First-principles data

With OFR2, we obtain for Al1 V1 Zn2 (P4/mmm, No. 123) (fixed NbZn2Al cell) a computed E_gap of 0.00 eV.

Calculations on Ag1 Ba2 I6 Tl1 (R3, No. 146) (fixed KBa2TlI6 cell) with HISS yield a computed E_gap of 4.28 eV.

With DFT (r2SCAN), we obtain for Ag1 Cu2 Ir1 (P4/mmm, No. 123) (at 2.5 GPa) a computed E_gap of 0.00 eV.

With hybrid DFT (HSE06), we obtain for wurtzite beryllium sulfide (at 3 GPa) a computed E_gap of 4.56 eV. In the lab, BeS (F-43m) at ambient pressure shows a band gap of 5.5 eV.

Calculations on NiSnIn (Imma) with hybrid DFT (HSE06) yield a computed E_gap of 0.00 eV.

Calculations on Al2 Ga1 N3 (P6_3mc, No. 186) with M06-SX yield a computed E_gap of 5.00 eV. When Al2 Ga1 N3 (alloy, P63mc) is measured, the band gap is 4.87 eV (film, optical transmittance and reflectance).

With r2SCAN+SOC, we obtain for As2 K2 Pt1 (Cmcm, No. 63) a computed E_gap of 0.42 eV.

With hybrid DFT (HSE06), we obtain for WCoPt (Imm2) (-1% uniaxial strain along [010]) a computed E_gap of 0.00 eV.

Calculations on α-zirconium monosilicide (Pnma, No. 62) with WC yield a computed E_gap of 0.00 eV. Experimentally, ZrSi (Pnma) has a band gap of 0 eV (B27, metallic, no gap).

With hybrid DFT (HSE06), we obtain for Al2 In3 P1 Sb4 (R3m, No. 160) a computed E_gap of 0.25 eV.

With hybrid DFT (HSE06), we obtain for Ge2 Ni1 Pt1 Ti2 (P-4m2, No. 115) a computed E_gap of 0.62 eV.

Calculations on As2 In5 Sb3 (R3m, No. 160) (-0.75% equibiaxial strain in (11-20)) with optB88-vdW yield a computed E_gap of 0.00 eV. When unstrained InAs0.4Sb0.6 (alloy, F-43m) is measured, the optical gap is 0.1 eV (298 K, approximate composition of gap minimum; may be raised by Moss-Burstein shift, optical absorption).

Calculations on LiTlS (P3m1) with DFT (r2SCAN) yield a computed E_gap of 1.69 eV.

With DD-r2SCANH, we obtain for Ga1 In1 P2 (P3m1, No. 156) (at 1.5 GPa) a computed E_gap of 1.58 eV. Experiment gives Ga0.5In0.5P (alloy, F-43m) at ambient pressure a band gap of 1.98 eV.

With hybrid DFT (HSE06), we obtain for Ag1 Ba1 Bi1 S3 (P2_1/m, No. 11) a computed E_gap of 1.86 eV.

Calculations on Mg2 O8 Sb2 Sr1 (R-3, No. 148) with hybrid DFT (HSE06) yield a computed E_gap of 3.66 eV.